formula  symmetry  system  lab value  method  remark  result
HfZr2Se2  I4/mmm  -  -  r2SCAN+rVV10  -  bulk elastic modulus 71 GPa
SrRuO3 (SRO)  Pnma  -  shear modulus = 60.1 GPa (sound velocities), Young's modulus = 161 GPa (sound velocities)  r²SCAN  -  shear modulus G 66 GPa; modulus of elasticity in tension 168 GPa
pseudowollastonite-type YSiO2N  C2/c  -  -  an estimate of Ce³⁺'s light (r2SCAN+U ΔSCF and a learned potential's force constants)  -  Ce(III) luminescence Stokes shift (est.) 0.25 eV; estimated FWHM of each of the two Ce³⁺ emission bands at 300 K 207 meV
Cs2Li2SeS  C2/m  (100) slab  -  r²SCAN  the crystal distorts in a learned potential  electron affinity at the semilocal level 2.43 eV; ionization energy (IE) calculated with a semilocal XC functional 4.53 eV
CaCuSF  P4/nmm  interstitial He  -  r²SCAN  -  binding energy of an extra helium atom to the host lattice -1.53 eV; change in cell volume induced by one extra helium atom 8.3 Å3; ΔM_tot of the cell on adding one He atom 0.00 μB
M'-yttrium tantalate  P2/c  -  optical gap = 5.1 eV (at an unstated temperature, from absorption and luminescence, on a powder)  HSE  -  calculated bandgap 5.70 eV
ThZrBi  P4/nmm  -  -  r2SCAN+rVV10  -  ΔHf -0.53 eV/atom
PbMgIn4Te4I4  P3m1  H(i)  -  r2SCAN+rVV10, against HSE06's band edges  -  donor ionization energy 0.91 eV; EA − EV 0.60 eV; deepest defect level measured from the nearest band edge 0.60 eV; ΔE_form(H_i, q = +1) at the VBM 1.08 eV
Al2BiSb  I-42d  (110) slab  -  r²SCAN  -  ΔE_N* (r2SCAN) 0.29 eV
WMoN4H4  P-6m2  -  -  r2SCAN+rVV10  -  shear modulus G 77 GPa; modulus of elasticity in tension 183 GPa
Rh4Pd2Pt  R-3m  (0001) slab  -  GGA-PBEsol  -  E_surf 1.59 J m⁻²
NiPdSi2  P2_1/m  -  -  r²SCAN  -  ΔHf -0.47 eV/atom
TiSnO4  Cmmm  -  -  HSE  -  calculated bandgap 3.40 eV
YSn2O3Cl  P4/nmm  -  -  r²SCAN  -  bulk elastic modulus 44 GPa
CaLaTaO4F2  P-1  -  -  r²SCAN  -  crystallographic density Dx 6.15 g/cc; ΔE vs. competing phases 36 meV/atom; cohesive energy 6.74 eV/atom
ZrCu2P2  P-3m1  (0001) surface, slab: large  -  RPBE  -  H adsorption energy (RPBE) 0.67 eV; ΔE_CO* (RPBE) -0.47 eV; E_ads(H) − E_ads(CO) (RPBE) 1.14 eV